Simulation summary

Formula, Space group, System, Theory, Result, lab value
HgTe, P3221, -, optB88-vdW, volume 31.5 Å³/atom, HgTe (F-43m): volume = 33.70 Å³/atom (diffraction)
tetragonal La2Co3AuSi4, P-4m2, -, DFT (LDA), density 7.909 g/cm³; mean distance to the nearest neighbour 2.498 Å; lattice constant a 4.013 Å; lattice constant c 9.962 Å; mean distance from the Co site to its 4 nearest neighbours 2.324 Å, -
tetragonal Cu2TlSe2, I4/mmm, -, revPBE, volume 23.3 Å³/atom, -
hexagonal KSrCO3F, P-6m2, -, DFT-PBEsol, lattice constant a 5.238 Å; lattice constant c 4.695 Å; density 3.063 g/cm³; mean distance to the nearest neighbour 1.829 Å; shortest distance from O to its first shell of neighbours 1.298 Å; longest distance from O to its first shell of neighbours 1.298 Å, "a = 5.26, c = 4.696 Å"
monoclinic CoNiSi4, C2/m, (001) plane strained biaxially by -0.8%, SevenNet-l3i5 (machine-learned potential), "energy relative to the unstrained cell 0.752 meV/atom; mean in-plane stress, positive in tension -1.147 GPa", -
hexagonal tantalum monophosphide, P63/mmc, under an applied pressure of 5 GPa, DFT-PBE, change in volume -2.396 %, -
trigonal SiGe, P3m1, -, r2SCAN+rVV10, volume 21.3 Å³/atom, -
Ge2Si, Cmcm, -, PET-OMAD-S (machine-learned potential), formation energy 0.01 eV/atom, -